Simulation summary

Crystal  Space group  Case  Theory  Result  experimental value
CsKMgSe2  P-4m2  -  r2SCAN  lowest zone-center optical phonon frequency (negative if imaginary) 51.84 cm-1  -
LaBiAl<sub>2</sub>O<sub>6</sub>  R32, #155  pressure: 7.5 GPa  PBEsol  directional harmonic mean hole mass ⟨1/m<sub>h</sub>*⟩⁻¹ 1.607 m_0  -
cubic lead(II) titanate  Pm-3m, #221  -  PBEsol  volumetric mass density 8.332 g/cc; mean nearest-neighbor separation 2.124 Å; a-axis length 3.923 Å; avg. NN distance at the Ti site (6 neighbors) 1.962 Å  a = 3.96 Å (cubic perovskite); PbTiO3 (P4mm): density 7.9 g/cm³ (single crystal)
alpha′-Ag<sub>3</sub>In  -  -0.8% (111) biaxial strain  PBE+D3(BJ)  average volume per atom 17.9 Å³/atom  unstrained Ag3In (Pm-3m): volume 17.79 Å³/atom (diffraction)